First-principles data

## indium titanium oxide (In<sub>2</sub>Ti<sub>2</sub>O<sub>7</sub>) [C2/m], Nb<sub>Ti</sub> defect
r2SCAN with HSE06 band edges results
remark: further charges may be stable
trap depth E<sub>c</sub> − E<sub>t</sub> (0/+): 0.73 eV

## intermetallic Zr<sub>5</sub>Ru<sub>4</sub>Pt [P4/mmm]
r²SCAN results
V<sub>zz</sub>(Pt): -2.77 ×10²¹ V/m²
platinum electric field gradient (EFG) asymmetry parameter: 0.00

## Sr2Pt4AuSi3 [P-4m2]
r²SCAN results
modulus of the gold nuclear quadrupole coupling e²Qq/h: 98.7 MHz
frequency of the uppermost Au NQR line: 49.3 MHz

## strontium indium phosphide (Sr<sub>3</sub>In<sub>2</sub>P<sub>4</sub>) [Pnnm]
r2SCAN+rVV10 and r2SCAN results
polaron-renormalised hole mass: 0.50 mₑ

## rubidium mercury zirconium chloride (Rb<sub>2</sub>HgZrCl<sub>6</sub>) [R-3]
r2SCAN+rVV10 results
V<sub>zz</sub>(Hg): 8.42 ×10²¹ V/m²
mercury electric field gradient (EFG) asymmetry parameter: 0.00

## Na2PtO3 [Fddd]
r2SCAN+SOC results
intrinsic carrier concentration at 900 K: 5.8e+15 cm^-3

## Co5PdPt2 [I4/mmm]
r2SCAN+SOC results
magnetic anisotropy constant K: 0.18 MJ/m³
magnetic anisotropy ΔE: 0.023 meV per magnetic atom

## intermetallic PdPt<sub>4</sub>Ag<sub>4</sub> [I4/mmm]
r²SCAN results
V<sub>zz</sub>(Pt): 0.63 ×10²¹ V/m²
platinum electric field gradient (EFG) asymmetry parameter: 0.74

## skutterudite CeFe₄P₁₂, evaluated at temperature T = 600 K
r²SCAN results
frequency below which phonons contribute 50% of κ<sub>L</sub>: 151 1/cm
frequency below which phonons contribute 90% of κ<sub>L</sub>: 269 1/cm

## silver magnesium palladium fluoride (AgMgPdF<sub>6</sub>) [C2/c]
r2SCAN shifted to the HSE06 gap results
refractive index at 589 nm: 1.44
birefringence in the long-wavelength limit: 0.281
Δn at 589 nm: 0.985

## Na3ZrV2S6 [C2/m]
r2SCAN shifted to the HSE06 gap results
n(589 nm) at 29° from the a axis: 2.38
principal refractive index at 589 nm (axis nearly normal to the ab plane): 2.48
RI at 589 nm (vibration direction 30° from b): 3.03

## scandium manganese boride (ScMn<sub>2</sub>B<sub>6</sub>) [Immm]
r2SCAN+SOC results
magnetic anisotropy constant K: 0.22 MJ/m³

## intermetallic LaCoZn<sub>2</sub> [Cmcm]
r2SCAN+SOC results
orbital magnetic moment of lanthanum with spins along the b axis: 0.001 μB
orbital magnetic moment of cobalt with spins along the b axis: 0.069 μB

## Sr2RhPt [Amm2]
r²SCAN results
rhodium electric field gradient (EFG) asymmetry parameter: 0.38
V<sub>zz</sub>(Pt): -9.35 ×10²¹ V/m²
platinum electric field gradient (EFG) asymmetry parameter: 0.46

## Ba2RhH5 [I4mm]
r2SCAN shifted to the HSE06 gap results
α at 589 nm (direct transitions only): 19 per μm
η<sub>max</sub> of an ideal 0.5 μm thick solar cell (direct transitions only): 25.6 %

## Er<sub>3</sub>Al<sub>5</sub>O<sub>12</sub> garnet, at 300 K
r²SCAN results
upper cut-off frequency enclosing 50% of the integrated spectral thermal conductivity κ(ω) for 100 nm grains: 67 1/cm
upper cut-off frequency enclosing 90% of the integrated spectral thermal conductivity κ(ω) for 100 nm grains: 353 1/cm

## Ba4IrAuBr2 [P2/m], 197Au Mössbauer spectrum
r2SCAN+rVV10 results
Au quadrupole splitting: 1.60 mm/s
V<sub>zz</sub>(Au): 13.0 ×10²¹ V/m²
gold electric field gradient (EFG) asymmetry parameter: 0.99

## BiCuOSe [P4/nmm], on the r2SCAN structure
G0W0 and the Wannier-Mott model, for the lowest exciton, which may be dark or indirect results
remark: estimated for the indirect exciton, with the direct one at 1.12 eV, and with the binding by the Wannier–Mott model
computed optical bandgap (E<sub>g</sub>^opt): 1.05 eV
experiment: band gap 0.82 eV (powder, infrared diffuse reflectance)

## barium zinc germanide (BaZnGe) [P6<sub>3</sub>/mmc], negative charge carriers (e⁻)
HSE06+SOC results
Seebeck coefficient S at T = 600 K and doping concentration 1e+19 cm⁻³: -2 uV/K

## monoclinic Ta<sub>2</sub>Se<sub>3</sub> (10-1)/orthorhombic Cd<sub>2</sub>GeAs<sub>4</sub> (001) contact
r2SCAN+rVV10 with HSE06 band edges results
remark: this method failed a lab check: a barrier's change between two metals on one substrate
Schottky barrier height for electrons: 0.60 eV
Schottky barrier height for holes: 0.13 eV

## Ni5Pd4 [I4/mmm]
r2SCAN+SOC results
magnetic anisotropy constant K: 0.34 MJ/m³
magnetic anisotropy ΔE: 0.049 meV per magnetic atom
μ₀H_K: 1.5 T
κ (magnetic hardness): 1.17
theoretical limit of the magnetic energy product (BH)_max: 63 kJ/m³

## SiO<sub>2</sub>(amorphous)/HfO<sub>2</sub>(largely crystalline) with a layer of RbO_x
r²SCAN results
remark: a learned potential made the glass
V<sub>th</sub> shift: -2.166 V

## barium calcium uranium oxide (Ba<sub>2</sub>CaUO<sub>6</sub>) [C2/m], Va<sub>U</sub> defect
r2SCAN with HSE06 band edges results
remark: further charges may be stable
trap level E<sub>t</sub> − E<sub>v</sub> (3+/4+): 0.40 eV

## intermetallic CoNiIr<sub>2</sub> [Cm]
r2SCAN+SOC results
magnetic anisotropy constant K: 3.63 MJ/m³
magnetic anisotropy ΔE: 1.1 meV per magnetic atom